DFT results

## RhIrB2 [P-6m2]
r²SCAN, at 300 K with vibrations results
vibrationally corrected r²SCAN volume at room temperature: 10.40 A^3/atom

## NaBC [#194]
r²SCAN+rVV10, at 300 K with vibrations results
vibrationally corrected r²SCAN volume at room temperature: 9.55 A^3/atom

## ScAl(BO3)2 [#148]
r²SCAN, at 300 K with vibrations results
vibrationally corrected r²SCAN volume at room temperature: 9.02 A^3/atom

## delafossite AuAlO2 [#166]
r²SCAN, at 300 K with vibrations results
vibrationally corrected r²SCAN volume at room temperature: 11.25 A^3/atom

## TiTaCoNi [F-43m]
r²SCAN, at 300 K with vibrations results
vibrationally corrected r²SCAN volume at room temperature: 14.02 A^3/atom

## Mg3HfNi8Ga4 [Pmmm]
r²SCAN, at 300 K with vibrations results
vibrationally corrected r²SCAN volume at room temperature: 13.06 A^3/atom

## GeSi2 [#166]
r²SCAN, at 300 K with vibrations results
vibrationally corrected r²SCAN volume at room temperature: 21.02 A^3/atom

## zinc oxide [#186]
r²SCAN, at 300 K with vibrations results
vibrationally corrected r²SCAN volume at room temperature: 11.90 A^3/atom

## lithium carbide [#71]
r²SCAN+rVV10, at 300 K with vibrations results
vibrationally corrected r²SCAN volume at room temperature: 11.96 A^3/atom
experiment: volume 11.99 Å³/atom (diffraction)

## magnesium orthogermanate [#122]
r²SCAN, at 300 K with vibrations results
vibrationally corrected r²SCAN volume at room temperature: 12.17 A^3/atom
experiment: Mg2GeO4 (Fd-3m): volume 10.01 Å³/atom (diffraction)

## AuScO2 [#166]
r²SCAN, at 300 K with vibrations results
vibrationally corrected r²SCAN volume at room temperature: 13.92 A^3/atom

## Sc3Ni2Os4 [#141]
r²SCAN, at 300 K with vibrations results
vibrationally corrected r²SCAN volume at room temperature: 15.72 A^3/atom

## CuBe2AlO4 [#164]
r²SCAN, at 300 K with vibrations results
vibrationally corrected r²SCAN volume at room temperature: 8.41 A^3/atom

## CaAl4As4 [P-3m1]
r²SCAN, at 300 K with vibrations results
vibrationally corrected r²SCAN volume at room temperature: 23.38 A^3/atom

## Sc6IrO12 [#148]
r²SCAN, at 300 K with vibrations results
vibrationally corrected r²SCAN volume at room temperature: 11.43 A^3/atom

## Os12GeSi11 [#143]
r²SCAN, at 300 K with vibrations results
vibrationally corrected r²SCAN volume at room temperature: 13.64 A^3/atom

## Zn2PdO3 [#115]
r²SCAN, at 300 K with vibrations results
vibrationally corrected r²SCAN volume at room temperature: 12.16 A^3/atom

## LiPd2Be15 [#187]
r²SCAN, at 300 K with vibrations results
vibrationally corrected r²SCAN volume at room temperature: 9.27 A^3/atom

## FeCoB2 [#26]
r²SCAN, at 300 K with vibrations results
vibrationally corrected r²SCAN volume at room temperature: 7.89 A^3/atom

## iron diboride [#191]
r²SCAN, at 300 K with vibrations results
vibrationally corrected r²SCAN volume at room temperature: 8.22 A^3/atom
experiment: volume 8.12 Å³/atom (diffraction)

## UCo [#199]
r²SCAN, at 300 K with vibrations results
vibrationally corrected r²SCAN volume at room temperature: 15.45 A^3/atom
experiment: volume 16.05 Å³/atom (diffraction)

## PtHfO4 [#13]
r²SCAN, at 300 K with vibrations results
vibrationally corrected r²SCAN volume at room temperature: 11.69 A^3/atom

## orthorhombic Ni3Sb
r²SCAN, at 300 K with vibrations results
vibrationally corrected r²SCAN volume at room temperature: 12.71 A^3/atom
experiment: volume 13.02 Å³/atom (diffraction)

## calcium metaborate [#60]
r²SCAN, at 300 K with vibrations results
vibrationally corrected r²SCAN volume at room temperature: 11.15 A^3/atom
experiment: volume 10.98 Å³/atom (diffraction)

## Pr3Tm [#221]
r²SCAN, at 300 K with vibrations results
vibrationally corrected r²SCAN volume at room temperature: 35.06 A^3/atom